DFT results

When montroydite (HgO) (space group Pnma) is calculated with r²SCAN, the average volume per atom is 16.7 Å³/atom. As measured, it has a volume of 16.07 Å³/atom (diffraction).